First-principles data

Task: estimate the DFT-LDA result for cubic perovskite CsCdBr3 (#221).
Answer: computed Eg 0.50 eV
Experiment gives CsCdBr3 (P63/mmc) an optical gap of 4.1 eV (experimental value quoted from earlier work).

Task: estimate the r²SCAN result for La3Bi2Te (P-3m1).
Answer: lattice constant a 4.675 angstrom and c lattice constant 11.43 angstrom

Q: What does r²SCAN give for neutral antisite Ta on the Mo sublattice (8-fold site) in tetragonal Ta3WMo4 (#123) (32-atom cell, μi = μi(pure element))?
A: The formation energy E_f is 0.48 eV.

Q: What does PET-OMAD-S (machine-learned potential) give for tetragonal Sc2N (#141)?
A: The minimum optical phonon frequency ω_min at the Γ point (imaginary modes negative) is 173.3 cm-1.

Task: estimate the OFR2 result for Mg2Sc2Ag3 (R-3m) (remark: doubtful: it includes the strain energy of another functional's geometry).
Answer: ΔHf -0.16 eV atom⁻¹

Q: What does HSE give for a neutral Re vacancy in LiNbO3-type LiReO3 (supercell size: 40 atoms)?
A: The density of states N(E) averaged over approximately EF ± 0.4 eV is 0.252 states/eV per atom.

Task: estimate the HSE result for tetragonal Ti4ZnGa11 (#99).
Answer: density of states N(E) averaged over approximately EF ± 0.4 eV 0.233 states/eV per atom

Task: estimate the HLE16 result for monoclinic Cu2HfSe3 (110) (#12) (d_slab = 7.5 Å).
Answer: IP 6.83 eV

Task: estimate the r²SCAN result for Ga-site Al in tetragonal La2Ga2Sn (#127) (1-in-12 replacement).
Answer: density of states N(E) averaged over approximately EF ± 0.4 eV 0.530 states/eV per atom

Task: estimate the GGA-PBEsol result for a neutral O vacancy (3-fold site) in monoclinic Sr2FeAs2O6 (#12) (supercell size: 33 atoms).
Answer: total magnetization of the cell 12 Bohr magnetons and largest local spin magnetic moment μ_spin 3.380 Bohr magnetons

Q: What does r²SCAN give for neutral antisite Se on the Sc sublattice (next to 1 Au and 5 Se) in monoclinic Sc4AuSe3 (#13) (supercell size: 32 atoms)?
A: The density of states N(E) averaged over approximately EF ± 0.4 eV is 0.501 states/eV per atom.

Q: What does r²SCAN give for a neutral Sr vacancy in rhombohedral SrInB2O6 (#148) (supercell size: 40 atoms)?
A: The mean outward NN displacement Δr around the defect is 0.072 angstrom and the largest atomic shift in the host crystal is 0.074 angstrom.